DFT results

Si2CSn (Fmm2), -1% uniaxial strain along [001] by GGA-PBEsol -> Voigt–Reuss–Hill shear modulus 51.97 GPa, Hill Young's modulus EH 133.2 GPa, E_strained − E_unstrained 0.811 meV atom⁻¹, tension-positive uniaxial stress -1.385 GPa, νH 0.282, longitudinal sound velocity vl (polycrystalline) 6.381 km/s
wurtzite GaN (P6_3mc) by GGA-PBEsol -> Voigt–Reuss–Hill shear modulus 106.9 GPa, Hill Young's modulus EH 270.1 GPa, stiffness matrix element C11 345.2 GPa, stiffness matrix element C12 129.7 GPa, stiffness matrix element C13 94.11 GPa; vs observed: shear modulus = 123 GPa (isotropic average of measured elastic constants), Young's modulus = 308 GPa (single crystal), C11 = 390 GPa (298 K), C12 = 145 GPa (wurtzite, single crystal, bulk), C13 = 106 GPa (wurtzite, single crystal, bulk)
AlB2N3 (I-4m2), +0.8% biaxial strain in the (001) plane by GGA-PBEsol -> Voigt–Reuss–Hill shear modulus 219.7 GPa, Hill Young's modulus EH 526.1 GPa, stiffness matrix element C11 639.2 GPa, stiffness matrix element C12 38.39 GPa, stiffness matrix element C13 168.8 GPa
ordered Cs0.75K0.25F (Pm-3m) by PET-OMAD-S (machine-learned potential) -> Voigt–Reuss–Hill shear modulus 11.73 GPa, Hill Young's modulus EH 30.35 GPa, maximum phonon frequency at Γ (simulation cell) 160.6 cm^-1, νH 0.293, longitudinal sound velocity vl (polycrystalline) 3.055 km/s, transverse elastic wave velocity in the polycrystal 1.652 km/s